CuSr2S3 (space group Immm), in the unit cell of Ba2CuS3 by HSE12 → lowest zone-center optical phonon frequency (negative if imaginary) 65.53 cm-1
AgCu2Ru (space group F-43m) by LDA+SOC → N(E) within ~0.2 eV of EF 1.263 states/eV per atom, highest spin magnetic moment among all atomic sites 1.000 μB, largest magnitude of the atomic orbital moment μL 0.063 μB
ZnBe3Se4 (space group P-43m), +1.5% isotropic strain within the (110) plane by GFN1-xTB (tight binding) → strain-induced change in total energy 4.361 meV/atom, average of the two in-plane principal stresses (tension taken as positive) 2.429 GPa
TaNb (space group Fd-3m) by MS0 → N(E) within ~0.2 eV of EF 1.349 states/eV per atom, average Fermi velocity 5.657 10⁵ m/s
ordered Hf0.5Zr0.5TiSi (space group Cm) by r2SCAN → intrinsic resistivity at 300 K 27 uOhm cm
ordered Rb2Te0.5Se0.5S2 (space group Cm) by PBEsol → lowest zone-center optical phonon frequency (negative if imaginary) 48.79 cm-1
elemental phosphorus (space group Amm2), -2% isotropic strain within the (001) plane by r2SCAN+D3(BJ) → mean atomic volume 21 A^3/atom; vs measured: unstrained P (Cmce): volume 19.03 Å³/atom (293 K, diffraction)
AuNiRh4 (space group P4/mmm) by PBEsol → ρ_calc 13.56 g cm⁻³, mean nearest-neighbor separation 2.606 Å, lattice constant a 2.698 Å, length of lattice vector c 11.22 Å, mean distance between the rhodium site and the 12 closest atoms 2.675 Å
SrAg2O2 (space group I41/amd) by BEEF-vdW → lowest zone-center optical phonon frequency (negative if imaginary) -65.13 cm-1
aluminium monoxycarbide (space group I-42d) by PET-OMat-S (machine-learned potential) → mean atomic volume 11 A^3/atom
CaMgLuWO6 (space group Cm) by MS-B86bl (remark: doubtful: the cell isn't fully relaxed) → mean atomic volume 13 A^3/atom
GaIn2BSbP3 (space group Pmm2) by r2SCAN → ⟨dNN⟩ for P 2.151 Å
Nb3MoS8 (space group R3m) by r2SCAN+D3(BJ) → formation energy from the elements -1.2 eV per atom
Cu4AgNb (space group F-43m) by PET-OMat-S (machine-learned potential) (remark: without LO-TO splitting) → top zone-centre optical mode 345 cm-1
chalcopyrite copper indium ditelluride, -3% [100] uniaxial strain by HSE06 → mean atomic volume 30 A^3/atom; vs measured: unstrained CuInTe2 (I-42d): volume 29.33 Å³/atom (diffraction)
ordered CdSe0.5Te0.5 (space group I-42d) by PBEsol → formation energy from the elements -0.5 eV per atom
Y5ScWO12 (space group P1) by r2SCAN → formation energy from the elements -3.6 eV per atom
ZnAt2 (space group P-3m1) by LDA → static dielectric constant κ 19
Pd2FeAu (space group P4/mmm) by HSE06 (remark: doubtful: it relaxed to a cell whose proportions differ from the given one's by over 8%) → calculated bandgap 0.0 eV
Pt4AlGa3Ge4 (space group P-43m) by MACE-MPA-0 (machine-learned potential) (remark: without LO-TO splitting) → top zone-centre optical mode 244 cm-1
PtSnHf2Se8 (space group P2/m), -1.2% [100] uniaxial strain by r2SCAN+D3(BJ) → mean atomic volume 25 A^3/atom
AgBSe2 (space group Cc) by r2SCAN+D3(BJ) → average electron effective mass 0.64 m₀
Al3Co8C (space group P422), in the unit cell of W8Al3C by rSCAN → N(E) within ~0.4 eV of EF 0.731 states/eV per atom, spin polarization near EF -53.54 %, highest spin magnetic moment among all atomic sites 1.796 μB
PtScAs (space group F-43m) by LDA → lowest zone-center optical phonon frequency (negative if imaginary) 165.6 cm-1